DFT (PBEsol) gives In3SbS3 (space group R3c) (on the lattice of Ag3SbS3) a mean NN distance of 2.589 Å and an average nearest-neighbor distance at the 3-coordinate In site of 2.578 Å.

As measured, CoSe2 (Pa-3) has a volume of 16.76 Å³/atom (diffraction). SevenNet-0 (machine-learned potential) predicts that cubic CoSe2 (space group Pa-3) has a volume of 16.7 A^3/atom.

DFT (r2SCAN) gives Hf3NbO8 (space group I-42m) (remark: doubtful) a DOS within ~0.4 eV of E_F of 0.333 states/eV per atom.

DFT (LDA) predicts that NbMoCN (space group P3m1) (+3% uniaxial strain along [1-100]) has a DOS within ~0.2 eV of E_F of 0.287 states/eV per atom.

PET-OMat-S+D3(BJ) (machine-learned potential) predicts that monoclinic Mo2W2SSe7 (space group Pm) has a volume of 19.6 A^3/atom.

DFT (PBE) predicts that hexagonal AlTa8TiC6 (space group P-6m2) (under uniaxial strain of -1% in the [11-20] direction) (remark: doubtful: the cells may differ in a second way, such as a distortion that only some of them made, so their differences needn't come from the stated change) has a mean NN distance of 2.282 Å and a shortest Ti–neighbor distance in the first coordination shell of 2.958 Å.

PET-OMat-S (machine-learned potential) predicts that tetragonal Fe2BaP2 (space group I4/mmm) ((100) biaxial strain, ε_∥ = -3%, ε_⊥ = 0) has a strain-induced change in total energy of 21.88 meV atom⁻¹ and an average in-plane stress (σ_xx + σ_yy)/2 (tensile > 0) of -6.752 GPa.

DFT (LDA) predicts that monoclinic SnSi3O8 (space group C2/m) has a m_e* of 0.39 m₀.

Experiment gives unstrained SnO2 (P42/mnm) a band gap of 3.6 eV (300 K, optical). PW91 predicts that rutile SnO2 (space group P4_2/mnm) (+3.38% shear deformation between [100] and [001]) has a theoretical band gap E_g of 0.95 eV.

DFT (PBEsol) predicts that monoclinic AgLiF4 (space group P2_1/c) (under uniaxial strain of +3% in the [100] direction) has a unit-cell edge length a of 5.534 Å, a length of lattice vector b of 7.266 Å, a lattice parameter c of 8.947 Å, a density of 3.909 g/cm^3, a mean NN distance of 1.914 Å and a shortest Ag–neighbor distance in the first coordination shell of 1.911 Å.

WC gives zeta phase Zn13Fe (+1.5% shear deformation between [100] and [010]) a DOS within ~0.4 eV of E_F of 0.297 states/eV per atom.

LAK gives Ga2BAs3 (space group P3m1) (+3.6% biaxial strain in the (10-10) plane) a theoretical band gap E_g of 0.17 eV.